DFT results

Calculations on the (11-20) surface of As3Mg2Sn2 (space group R3m, #160) (4.0 Å thick film) with r²SCAN (remark: doubtful) yield a N(E) within ~0.2 eV of EF of 0.166 states/eV per atom.

With GGA-PBEsol, we obtain for the (11-20) surface of ordered GaP0.5Sb0.5 (space group P3m1, #156) (8.1 Å thick film) a CBM depth below vacuum of 3.95 eV.

Calculations on an Al_Sn center in PtSe6Sn2 (space group P-3m1, #164) (site fraction 1/8) with PET-OMat-S+D3(BJ) (machine-learned potential) yield an energy of substitution of -0.77 eV.

Calculations on a Cl_O center in ilmenite-type lithium metaarsenate (site fraction 1/24) with r²SCAN (remark: doubtful: the cells may differ in a second way, such as a distortion that only some of them made, so their differences needn't come from the stated change) yield a length of lattice vector a of 4.925 Å, a lattice parameter c of 15.08 Å, a mean distance between the dopant and its 3 nearest neighbours of 2.458 Å and a change in cell volume per atom of 7.963 %.

Calculations on a Se_S center in antimony sulfide iodide (SbSI) (space group Pnma, #62) (site fraction 1/8) with PBE+D3(BJ) yield a length of lattice vector a of 8.463 Å, a cell length b of 4.062 Å, a lattice parameter c of 10.15 Å, a mean distance between the dopant and its 3 nearest neighbours of 2.742 Å and a change in cell volume per atom of 0.899 %.

Calculations on Hf substituting for Zr in Zr2TiN3 (space group P-3m1) (25% Hf) with TPSS yield a N(E) within ~0.4 eV of EF of 0.352 states/eV per atom.

Calculations on a sheet of Bi3Se4 (space group R-3m, #166) (2-layer stack) with DFT-LDA yield a work function of 4.80 eV.

With PBE+D3(BJ), we obtain for aluminum trichloride (AlCl3) (space group C2/m, #12) a mean interlayer spacing ⟨d⟩ of 5.885 Å.

With HSE06@PBE, we obtain for the (11-20) surface of ordered Mg0.75Zn0.25O (space group P3m1, #156) (6.6 Å thick film) a CBM depth below vacuum of 2.92 eV.

With GGA-PBEsol, we obtain for BiLaOTe2 (space group P4/nmm, #129) a formation energy from the elements of -1.56 eV/atom.

With revPBE, we obtain for fcc palladium a N(E) within ~0.2 eV of EF of 2.241 states/eV per atom and a mean magnitude of the group velocity on the Fermi surface of 2.737 10⁵ m/s.

Calculations on a Sr_Ba center in perovskite barium tin oxide (site fraction 1/7) with GGA-PBEsol yield a computed maximum gap around the Fermi energy of 0.889 eV and a computed energy gap between occupied and unoccupied states of 0.889 eV. In experiments on undoped BaSnO3 (perovskite, Pm-3m), the band gap is 3.1 eV.

With RPBE, we obtain for a (001) film of tungsten (W) (film thickness ~8 Å) a N(E) within ~0.2 eV of EF of 0.803 states/eV per atom.

Calculations on the (010) surface of HfNiPZr (space group P2_1/m, #11) (3.6 Å thick film) with GGA-PBE yield a work function of 3.58 eV.

Calculations on a neutral Ga-on-Al antisite in Ga2AlAs3 (space group Cm) (30-atom cell, from the pure elements) with DFT-LDA (remark: doubtful: it includes the strain energy of another functional's geometry) yield an energy of formation of 0.34 eV.

Calculations on a neutral V_O center in ferroelectric lithium tantalate (space group R3c, #161) (40-site supercell, all Δμ = 0 relative to the elemental phases) with GGA-PBE yield an energy of formation of 6.38 eV.

With HSE, we obtain for GeSb2Se2Te2 (space group R3m, #160) a computed maximum gap around the Fermi energy of 0.701 eV and a computed energy gap between occupied and unoccupied states of 0.701 eV.

With GGA-PBEsol, we obtain for rock salt potassium fluoride an average volume per atom of 18.7 Å³ per atom. Experiment gives it a volume of 19.11 Å³/atom (diffraction).

Calculations on a Ca_Sr center in cubic strontium fluoride (site fraction 1/8) with SevenNet-0+D3(BJ) (machine-learned potential) yield an energy of substitution of 0.19 eV.

Calculations on a sheet of ZrPtSe4 (space group P2/m) (4 layers) with DFT-LDA (remark: doubtful: the gap is so narrow that the bands may be crossed or inverted) yield a computed direct gap Eg,dir of 0.502 eV.

Calculations on a sheet of ClCuPSb (space group P3m1, #156) (1 ML) with PBEsol+D3 (remark: doubtful) yield a CBM depth below vacuum of 5.56 eV.

Calculations on Ta5NbW6 (space group Cm) with revPBE yield a computed band gap Eg of 0.00 eV.

With GFN1-xTB (tight binding), we obtain for CSi3 (space group P-4m2, #115) a N(E) within ~0.4 eV of EF of 0.123 states/eV per atom.

With PBE+U, we obtain for a N_O center (site 3 of 8) in O8Ti3V (space group Pm, #6) (site fraction 1/16) a total spin moment ms of the cell of 1 Bohr magnetons and a maximum local spin moment of 0.995 Bohr magnetons.